Calculated properties

trigonal Ca₆SO₂I₆ in P3̄1m, no. 162 | SevenNet-l3i5+D3(BJ) (machine-learned potential) | formation enthalpy: -2.1 eV per atom
MgLaNi4 in F-43m | LDA | average DOS within approximately ±0.2 eV of the Fermi level: 0.971 states/eV per atom
hexagonal BaAl₂O₄ (barium aluminate) in P6₃22, no. 182 | B3PW91 | calculated Eg: 6.0 eV [observed: BaAl2O4 (P63): optical gap = 6.5 eV (roughly, at 10 K, by ultraviolet excitation spectroscopy, on a powder)]
monoclinic C₉H₁₀P₂ in P2₁, no. 4 | HISS | calculated lowest direct bandgap: 4.609 eV